First-principles data

trigonal CaZn2P2 in P-3m1 by vdW-DF3-opt2 → ΔH_f -0.74 eV atom⁻¹
Cs2AgSbCl6 double perovskite in Fm-3m by r2SCAN → ΔH_f -1.52 eV atom⁻¹
trigonal RbFeMo2O8 in P-3m1 by r2SCAN+rVV10 → ΔH_f -2.09 eV atom⁻¹
Heusler Ru2MnGa in Fm-3m by B3LYP → ΔH_f -0.31 eV atom⁻¹
cubic BeTe in F-43m by HSEsol → ΔH_f -0.50 eV atom⁻¹
orthorhombic AlOCl in Pmmn by revTPSS (remark: it relaxed far from the starting structure) → ΔH_f -2.42 eV atom⁻¹; vs observed: formation enthalpy = -794.8 kJ/mol (powder, 298 K, solution calorimetry)
MgZn2-type HfAl2 by BEEF-vdW, with its ensemble's spread → ΔH_f -0.46 eV atom⁻¹
hexagonal Fe2(SeO3)3 in P63/m by BEEF-vdW → ΔH_f -0.92 eV atom⁻¹; vs observed: Fe2(SeO3)3 (phase not stated): formation enthalpy = -1706.2 kJ/mol, or -1.2631 eV/atom (298 K)
AuTeI in P21/c by BEEF-vdW → ΔH_f -0.12 eV atom⁻¹
tetragonal K3NaSn3Se8 in P4/nbm by r2SCAN+D4 → ΔH_f -0.91 eV atom⁻¹
inverse spinel CoFe2O4 in Imma by LAK → ΔH_f -1.74 eV atom⁻¹; vs observed: CoFe2O4 (Fd-3m): formation enthalpy = -1087.8 kJ/mol, or -1.6106 eV/atom
tetragonal EuIr2Si2 in I4/mmm by vdW-DF-cx → ΔH_f -1.00 eV atom⁻¹
zinc-blende BP in F-43m by r2SCAN+rVV10 → ΔH_f -0.49 eV atom⁻¹; vs observed: formation enthalpy = -27.6 kcal/mol, or -0.598 eV/atom (cubic, 298 K)
Mn5Si3O12 garnet by vdW-DF2 → ΔH_f -2.26 eV atom⁻¹
trigonal SrCd2Sb2 in P-3m1 by HSE06 → ΔH_f -0.62 eV atom⁻¹
orthorhombic Si2ON2 in Cmc21 by SCAN → ΔH_f -1.84 eV atom⁻¹; vs observed: formation enthalpy = -887.5 kJ/mol (sinoite, 298.15 K)
rocksalt CsF by LDA → ΔH_f -2.85 eV atom⁻¹; vs observed: formation enthalpy = -553.5 kJ/mol, or -2.868 eV/atom (cubic, 298 K)
hemimorphite (Zn4Si2O7(OH)2·H2O) by LAK → ΔH_f -1.94 eV atom⁻¹; vs observed: formation enthalpy = -3865 kJ/mol for Zn4Si2H4O10 (298.15 K, melt solution calorimetry)
monoclinic CsInTe2 in C2/c by r2SCAN+D3 → ΔH_f -0.92 eV atom⁻¹
ottemannite Sn2S3 by revPBE+D3 → ΔH_f -0.51 eV atom⁻¹; vs observed: formation enthalpy = -263.6 kJ/mol (orthorhombic, 298 K)
tetragonal Ba2Cu3O4Cl2 in I4/mmm by revPBE → ΔH_f -1.44 eV atom⁻¹
zircon-type YbPO4 by r2SCAN+D3 → ΔH_f -3.13 eV atom⁻¹; vs observed: formation enthalpy = -1937 kJ/mol (powder, 298 K, oxide-melt drop solution calorimetry)
zabuyelite (Li2CO3) in C2/c by LAK → ΔH_f -2.05 eV atom⁻¹; vs observed: formation enthalpy = -1215.9 kJ/mol (298 K)
Na2In2GeS6 in Cc by vdW-DF2 → ΔH_f -0.84 eV atom⁻¹
D023 HfAl3 in I4/mmm by r2SCAN0 → ΔH_f -0.49 eV atom⁻¹; vs observed: formation enthalpy = -148 kJ/mol (powder, 300 K, high-temperature direct drop calorimetry)
antifluorite Be2B by revTPSS → ΔH_f 0.06 eV atom⁻¹; vs observed: formation enthalpy = -16.7 kcal/mol (298 K)
trirutile CoTa2O6 by HSE06+D3 (remark: D3 may have made this false) → ΔH_f -2.63 eV atom⁻¹
β-AgI in P63mc by BLYP → ΔH_f -0.35 eV atom⁻¹; vs observed: formation enthalpy = -14.91 kcal/mol (iodargyrite, 298 K)
Heusler Co2TiGa by MACE-MPA-0 (a learned potential that was trained on PBE), at its own relaxed structure and not DFT's → ΔH_f -0.53 eV atom⁻¹; vs observed: formation enthalpy = -216.8 kJ/mol, or -0.5617 eV/atom (powder, 298 K, high-temperature direct synthesis calorimetry)
orthorhombic Cs2HgCl4 in Pnma by RPBE → ΔH_f -1.41 eV atom⁻¹
monoclinic NbPt3 in P21/m by PET-MAD (a learned potential that was trained on r2SCAN), at its own relaxed structure and not DFT's → ΔH_f -0.72 eV atom⁻¹
monoclinic RbBa2P5O15 in Pc by rev-vdW-DF2 → ΔH_f -2.56 eV atom⁻¹